CuPt-ordered InAlP₂, (112̄0) surface, 4.0 Å film | DFT-PBE | E_surf 0.55 J/m^2
monoclinic Mo₂S₃Te in #11, atomically thin sheet, 1 layer | DFT (LDA) | calculated E_g^dir 1.526 eV
Li3AgPCl in R3m, (11-20) surface, 3.5 Å film | PET-OMat-S (machine-learned potential) | E_surf 0.40 J/m^2
orthorhombic PdNi in #59 | vdW-DF-cx | DOS within ~0.2 eV of E_F 1.661 states/eV per atom | electron spin polarization in an energy window around E_F -80.77 % | largest local magnetic moment (spin contribution) 0.810 μB
monoclinic Zn₅S₃Se₂ in #8, I-for-S substitution (site 2 of 3), 1 in 9 | DFT-PBEsol | a-axis lattice constant 6.793 Å | unit-cell edge length b 3.922 Å | unit cell dimension c 16.21 Å | doped-site bond distance d_avg, averaged over the 4 nearest neighbours 2.782 Å | change in average atomic volume 4.675 %
monoclinic Sb₈Te₃Se₂S₇ in #6 | PBE+D3(BJ) | orientationally averaged effective hole mass (harmonic average) 0.797 mₑ | ΔH_mix relative to Sb₈Se₅S₇ (Pm) and Sb₈Te₅S₇ (Pm) 1.161 meV/atom
B2 HfCo, (110) surface, 6.6 Å film | DFT-PBEsol (remark: not the ground state) | E_surf 1.93 J/m^2
cubic Mo₄GaS₈ | vdW-DF (remark: doubtful) | DOS within ~0.4 eV of E_F 0.370 states/eV per atom | electron spin polarization in an energy window around E_F -23.45 %
beta-tin(IV) nitride in #176, (0001) surface, 3.5 Å film | DFT-PBE | ionisation energy 6.06 eV [experimental value: Sn3N4 (Fd-3m): ionisation energy 5.9 eV (film)]
beta-GaSe in P63/mmc, C substituting for Ga, 1 in 16 | DFT (LDA) (remark: doubtful: the moment doesn't fit the electron count, so bands are partly filled on this k-mesh) | net spin magnetization integrated over the cell 0.556 μB | largest local magnetic moment (spin contribution) 0.095 μB
monoclinic Sn₃S₂Se₄ in #12 | r²SCAN+D3(BJ) (remark: doubtful) | average electron effective mass 0.38 mₑ
tetragonal TaTiRu₂ in #123, (110) surface, 6.5 Å film | PW91 (remark: doubtful) | DOS within ~0.2 eV of E_F 0.761 states/eV per atom
δ′-niobium mononitride in #194 | r²SCAN+D3(BJ)-ATM | DOS within ~0.4 eV of E_F 0.177 states/eV per atom
cubic LiLu₂Pt in #225, (110) surface, 7.2 Å film | DFT-PBEsol | work function Φ 3.48 eV
orthorhombic InGaSb₂ in #31, (100) surface, 4.4 Å film | HSE06+D3(BJ) | EA 3.51 eV
orthorhombic Li₇Pb₂ in #65, neutral Li vacancy defect (site 1 of 6), 36-atom cell | r²SCAN+rVV10 | DOS within ~0.4 eV of E_F 0.180 states/eV per atom
In2GaAs3 in P3m1, (11-20) surface, 6.3 Å film | optB88-vdW (remark: doubtful: it includes the strain energy of another functional's geometry) | E_surf 0.62 J/m^2
orthorhombic Pb₂Si₂GeC₃ in #42 | MACE-MPA-0 (machine-learned potential) | enthalpy of formation 0.60 eV atom⁻¹
monoclinic In₃Ga₂AlN₆ in #8 | DFT-r2SCAN | average distance from Ga to its 4 nearest neighbors 1.969 Å | average distance from In to its 4 nearest neighbors 2.161 Å
TaRu3 in Pm-3m | DFT-PBE | volume per atom 14.8 Å³ per atom
rhombohedral MgZnSi₂O₆ in #146, In-for-Si substitution (site 1 of 2), 1 in 8 | MACE-MPA-0 (machine-learned potential) | substitution energy 4.86 eV
rhombohedral iron palladium (FePd) in #166 | MEAM (force field) | G_VRH 47.57 GPa | Hill-averaged Young's modulus 130.5 GPa | C11 292.8 GPa | C12 161.7 GPa | C13 114.7 GPa | C33 203.1 GPa
trigonal Sc₂VN₃ in #164, (101̄0) surface, 7.9 Å film | DFT (LDA) | mean nearest-neighbour distance 2.011 Å | height difference between the highest and lowest nuclei in the film 6.759 Å | shortest interatomic contact 1.830 Å
α-gallia, As-for-O substitution, 8.33% As | DFT-r2SCAN | a-axis lattice constant 5.110 Å | unit cell dimension c 14.33 Å | doped-site bond distance d_avg, averaged over the 4 nearest neighbours 2.460 Å | change in average atomic volume 11.14 %